First-principles data

Compound & Symmetry & Case & lab value & Method & Remark & Result \\
\hline
orthorhombic CdSTe4 & #31 & - & - & PBEsol+D3 & - & DOS within ~0.4 eV of EF 0.538 states/eV per atom \\
GeSi5N8 & R-3m & - & - & PET-OMat-S (machine-learned potential) & - & cell volume per atom 9 Å3/atom \\
orthorhombic aluminum tantalate (AlTaO4) & #36 & under an applied pressure of 5 GPa & AlTaO4 (C2/m) at ambient pressure: volume 11.73 Å³/atom (diffraction) & PET-OMat-S (machine-learned potential) & - & cell volume per atom 12 Å3/atom \\
trigonal HfSSe & #156 & - & - & PBEsol & - & computed VBM–CBM gap 0.4 eV \\
trigonal titanium dioxide (TiO2) & #154 & - & TiO2 (P42/mnm): volume 10.39 Å³/atom (diffraction) & Buckingham (force field) & - & cell volume per atom 21 Å3/atom \\
tetragonal RbMnSb & #129 & +3% biaxial strain parallel to (001) & unstrained RbMnSb (P4/nmm): ordered moment 4.22 μB (for Mn, at 9.9 K, by neutron diffraction) & PBE0 & - & computed minimum direct band gap 2.442 eV; maximum local spin moment 4.339 μ_B \\
CuNi2O3 & C2/m & -1.6% uniaxial strain along [001] & - & PBEsol & - & maximum distance from Ni to its first-shell neighbors 2.103 Å; average lateral strain 0.604 % \\
HgZnSe2 & P3m1 & - & - & PBE & - & calculated density 6.504 g/cm3; mean NN distance 2.565 Å; a-axis length 4.228 Å; unit-cell parameter c 20.98 Å; average Se-site bond length (4 nearest neighbors) 2.604 Å \\
rhombohedral Rb2K2PCl & #166 & - & - & PBE & - & formation enthalpy -0.7 eV/atom \\
monoclinic FePd3B4 & #6 & - & - & PET-OMat-S (machine-learned potential) & - & bulk modulus B0 195 GPa \\
trigonal Pb5C3Ge2 & #156 & under an applied pressure of 1.5 GPa & - & r²SCAN & - & DOS within ~0.2 eV of EF 0.200 states/eV per atom \\
trigonal Ga3Al2InN6 & #157 & - & - & rev-vdW-DF2 & - & electron band mass 0.19 m_e \\
Si2GeSn & P3m1 & - & - & r²SCAN & - & lowest zone-center optical phonon frequency (negative if imaginary) 63.21 cm^-1 \\
monoclinic SnZnO2 & #12 & - & - & r²SCAN & - & formation enthalpy -1.2 eV/atom \\
hexagonal ScTaNO & #187 & - & - & PBEsol & - & formation enthalpy -2.0 eV/atom \\
orthorhombic TiV2NbO8 & #65 & -1.2% biaxial strain parallel to (100) & - & HSE06 & - & net magnetic moment μ 0.2 μB/atom \\
monoclinic YGaAl2N4 & #8 & - & - & PBEsol & - & electron band mass 0.24 m_e \\
cubic ordered PbHf0.5Zr0.5O3 & #225 & - & - & PBE & doubtful: it includes the strain energy of another functional's geometry & formation enthalpy -2.5 eV/atom \\
cubic palladium diselenide & - & - & - & PW91 & - & DOS within ~0.4 eV of EF 0.571 states/eV per atom \\
trigonal ordered Zn0.5Hg0.5Se0.5Te0.5 & #156 & - & - & Stillinger-Weber (force field) & - & lowest zone-center optical phonon frequency (negative if imaginary) 56.52 cm^-1 \\
tetragonal KH2N & #138 & - & - & optB88-vdW & - & computed VBM–CBM gap 2.6 eV \\
CoNi2Ti2As4 & Cmce & - & - & PBE & - & maximum local spin moment 0.000 μ_B \\
hexagonal lanthanum chloride & - & - & - & SevenNet-0 (machine-learned potential) & - & cell volume per atom 27 Å3/atom \\
Hg2CdTe3 & P3m1 & - & - & PBEsol & doubtful: the k-mesh, or the interpolation on it, may be too coarse & elastic tensor component C44 10.22 GPa; polycrystalline Poisson's ratio ν (Hill average) 0.372; polycrystalline longitudinal sound velocity 2.826 km/s; polycrystalline shear wave velocity 1.275 km/s; θD from elastic constants 131.5 K \\